First-principles data

| Compound | Space group | Case | Theory | Remark | Result | observed |
|---|---|---|---|---|---|---|
| In$_2$Ga$_3$Al$_3$N$_8$ | Pm | biaxially strained by -0.5% in the (100) plane | PET-OMAD-S (machine-learned potential) | - | E$_{strain}$ 0.564 meV per atom; ⟨σ$_∥$⟩ (tension positive) -1.470 GPa | - |
| Hf$_2$CoNi$_2$Si$_4$ | Imm2 | - | DFT (PBE) | - | longest Ni–neighbour distance in the first coordination sphere 2.788 Å | - |
| ordered HfS$_{0.5}$Se$_{1.5}$ | P$\bar{3}$m1 | P$\bar{3}$m1 ordering, 25% unlike pairs | PBE+D3(BJ) | - | K$_0$ 39 GPa | - |
| Pb$_2$HfTiO$_6$ | Pmm2 | - | DFT (PBEsol) | - | longest Pb–neighbour distance in the first coordination sphere 2.892 Å | - |
| Ti$_3$Pt$_2$CuAl$_6$ | Imm2 | biaxially strained by +1% in the (010) plane | DFT-LDA | - | longest Pt–neighbour distance in the first coordination sphere 2.886 Å; ε$_{zz}$ (z normal to the (010) plane) -0.921 % | - |
| Sn2Si5Ge | P3m1 | -1% uniaxial strain along [11-20] | GFN1-xTB (tight binding) | - | cell volume per atom 25 Å3/atom | - |
| YSc$_2$In$_3$N$_6$ | I4mm | - | PET-OMAD-S (machine-learned potential) | - | formation energy -0.9 eV/atom | - |
| Sb$_2$Te$_3$ | Immm | - | r2SCAN+D3(BJ) | - | cell volume per atom 31 Å3/atom | Sb2Te3 (R-3m): volume 31.24 Å³/atom (diffraction) |
| SbB5N6 | Amm2 | - | PET-OMat-S+D3(BJ) (machine-learned potential) | - | formation energy -0.6 eV/atom | - |
| cubic LaAlO$_3$ | Pm$\bar{3}$m | biaxially strained by -0.8% in the (001) plane | PBEsol+D3(BJ) | - | electron band mass 0.49 m_0 | - |
| SnSi$_5$C$_6$ | Cm | - | SevenNet-l3i5 (machine-learned potential) | without LO-TO splitting | highest phonon wavenumber at q = 0 (without LO–TO splitting) 782 cm⁻¹ | - |
| RbCuAlN$_2$ | P$\bar{4}$m2 | - | DFT (PBE) | - | DOS within ~0.2 eV of E$_F$ 0.495 states/eV per atom; DOS spin polarization near E$_F$ 28.04 %; largest atomic spin magnetic moment 0.289 μ_B | - |